First-principles data

We ran rev-vdW-DF2 on AgTlS in P4/nmm and found that its volume is 23.4 Å³/atom. We ran hybrid DFT (HSE06) on MgZn2As2 in P-3m1, #164 (fixed MgZn2P2 cell) and found that its theoretical band gap is 0.80 eV. We ran DFT (PBEsol) on Ba3Sc2Cu2O5S2 in I4/mmm, #139 (uniaxial strain ε = -1.5% along [001]) and found that its static permittivity is 23.6. In the lab, LaFeO3 (Pnma) shows a formation enthalpy of -1351 kJ/mol, or -2.801 eV/atom (compiled experimental thermochemistry). When cubic lanthanum ferrite in Pm-3m, #221 is calculated with TM (remark: doubtful), the energy of formation is -2.53 eV/atom.